DFT results

HfMn4Al8 (I4/mmm), +1.5% shear strain between [110] and [001] by GGA-PBE → electronic DOS in a window of about ±0.4 eV centered on the Fermi energy 0.666 states/eV per atom, total energy per atom referenced to zero strain 0.805 meV/atom, shear stress component 1.216 GPa
HfZrRuN3 (P-3m1), on the lattice of HfZrNbN3 by GGA-PBE → electronic DOS in a window of about ±0.4 eV centered on the Fermi energy 0.311 states/eV per atom
NiPtAg2Cu4 (P4/mmm), -2.4% biaxial strain in the (001) plane by GGA-PBEsol → electronic DOS in a window of about ±0.4 eV centered on the Fermi energy 0.406 states/eV per atom, total energy per atom referenced to zero strain 4.518 meV/atom, average in-plane normal stress (+ tensile, − compressive) -1.882 GPa
GeTaCSn (P3m1) by revPBE → electronic DOS in a window of about ±0.4 eV centered on the Fermi energy 0.468 states/eV per atom
TiIr3O8 (P2/m), +3% uniaxial strain along [001] by LDA → electronic DOS in a window of about ±0.4 eV centered on the Fermi energy 0.399 states/eV per atom, total energy per atom referenced to zero strain 2.760 meV/atom, applied uniaxial stress (σ > 0 for tension) 3.057 GPa
GeFe2O4 (Fd-3m), +1.5% biaxial strain in the (111) plane by GGA-PBE → electronic DOS in a window of about ±0.4 eV centered on the Fermi energy 0.463 states/eV per atom, spin polarisation in the vicinity of the Fermi level -98.98 %, maximum local spin moment 3.584 Bohr magnetons; vs expt.: unstrained GeFe2O4 (Fd-3m): ordered moment 4.05 μB (for Fe, 1.8 K, neutron powder diffraction)
Ta2MoReS8 (Cm) by PBE+D3(BJ) (remark: doubtful) → electronic DOS in a window of about ±0.4 eV centered on the Fermi energy 0.247 states/eV per atom
WMoN2 (P-3m1), +3% biaxial strain in the (11-20) plane by r²SCAN → electronic DOS in a window of about ±0.4 eV centered on the Fermi energy 0.491 states/eV per atom, average in-plane normal stress (+ tensile, − compressive) 20.99 GPa
Hf6TaNbC8 (C2/m), -3% biaxial strain in the (001) plane by rev-vdW-DF2 → electronic DOS in a window of about ±0.4 eV centered on the Fermi energy 0.220 states/eV per atom
Au2CuSn3 (R-3c), at 4.5 GPa by r²SCAN (remark: doubtful: the average over energy may be far from the value at the Fermi level itself, and can even change the other way) → electronic DOS in a window of about ±0.4 eV centered on the Fermi energy 0.315 states/eV per atom
TiVO4 (P-421m), +1.5% biaxial strain in the (001) plane, other dimensions held by GGA-PBE → electronic DOS in a window of about ±0.4 eV centered on the Fermi energy 0.392 states/eV per atom, spin polarisation in the vicinity of the Fermi level 93.91 %, maximum local spin moment 0.953 Bohr magnetons, total energy per atom referenced to zero strain 6.351 meV/atom, average in-plane normal stress (+ tensile, − compressive) 6.141 GPa
Sn2W2Se5Te3 (P3m1) by LDA → electronic DOS in a window of about ±0.4 eV centered on the Fermi energy 0.320 states/eV per atom
ZrTi3Si8 (Amm2), +1.6% uniaxial strain along [010] by LAK → electronic DOS in a window of about ±0.4 eV centered on the Fermi energy 0.267 states/eV per atom
ZrCo2H4 (I41/a) by GGA-PBEsol → electronic DOS in a window of about ±0.4 eV centered on the Fermi energy 0.584 states/eV per atom, spin polarisation in the vicinity of the Fermi level -34.07 %, maximum local spin moment 1.076 Bohr magnetons
violarite (FeNi2S4) by r²SCAN → electronic DOS in a window of about ±0.4 eV centered on the Fermi energy 0.509 states/eV per atom
TaNb5N6 (P-62m), -1.6% biaxial strain in the (0001) plane by LDA → electronic DOS in a window of about ±0.4 eV centered on the Fermi energy 0.188 states/eV per atom, total energy per atom referenced to zero strain 13.39 meV/atom, average in-plane normal stress (+ tensile, − compressive) -12.93 GPa
Cr2MnAs3 (P-3m1) by GGA-PBE → electronic DOS in a window of about ±0.4 eV centered on the Fermi energy 0.687 states/eV per atom, spin polarisation in the vicinity of the Fermi level 8.09 %, maximum local spin moment 2.516 Bohr magnetons
pyrite-type FeSe2 by LDA (remark: doubtful) → electronic DOS in a window of about ±0.4 eV centered on the Fermi energy 0.190 states/eV per atom
ZrNbCN (P4mm), P4mm order with 17% unlike pairs by r2SCAN+D3(BJ)-ATM → electronic DOS in a window of about ±0.4 eV centered on the Fermi energy 0.364 states/eV per atom
HfCo6Ge4Si2 (P-6m2), +2% biaxial strain in the (11-20) plane by revTPSS → electronic DOS in a window of about ±0.4 eV centered on the Fermi energy 0.660 states/eV per atom
Ti4CN3 (Pmmm), at 3 GPa by GGA-PBE → electronic DOS in a window of about ±0.4 eV centered on the Fermi energy 0.354 states/eV per atom
HfNb3O8 (Immm), at 6 GPa by r²SCAN → electronic DOS in a window of about ±0.4 eV centered on the Fermi energy 0.416 states/eV per atom
Ti2HfCN2 (P3m1) by GGA-PBEsol → electronic DOS in a window of about ±0.4 eV centered on the Fermi energy 0.339 states/eV per atom
Cd6S3Se2Te (P4/mmm), at 8 GPa by WC (remark: doubtful) → electronic DOS in a window of about ±0.4 eV centered on the Fermi energy 0.150 states/eV per atom